| Crystal | Space group | Functional | Average volume per atom [Å^3/atom] | measured |
|---|---|---|---|---|
| VLiK2F6 | Fm-3m | r2SCAN+U | 12.8 | - |
| C2H8N5O3P | P21/c | r2SCAN+rVV10 | 9.1 | volume 9.48 Å³/atom (120 K, diffraction) |
| CuNi9Hf2 | P4/mmm | r2SCAN | 12.0 | - |
| Ga2Au3Rb | Pnma | r2SCAN | 22.2 | volume 21.82 Å³/atom (293 K, diffraction) |
| Sc4Zn2Al5 | P2/m | r2SCAN | 18.4 | - |
| IrCa2Sr | Pnma | r2SCAN | 30.4 | - |
| ScLa2Tl3S6 | C2/m | r2SCAN+rVV10 | 26.8 | - |
| EuIn2Pb | P4/mmm | r2SCAN | 27.4 | - |
| Au2BaAs4 | Fddd | r2SCAN+rVV10 | 24.9 | - |
| Pt3TiY2Si4 | P-4m2 | r2SCAN | 17.4 | - |
| Ru3ZrSc2 | P4/mmm | r2SCAN | 16.6 | - |
| La4Ca7Ge6 | C2/m | r2SCAN | 29.4 | - |
| InAgPtBa | R3m | r2SCAN | 27.1 | - |
| Zn5Zr | P6/mmm | r2SCAN | 15.4 | - |
| C10H17N3O6 | P-1 | r2SCAN+rVV10 | 8.8 | - |
| Hg3Nb2SO4F10 | Fdd2 | r2SCAN+rVV10 | 15.6 | - |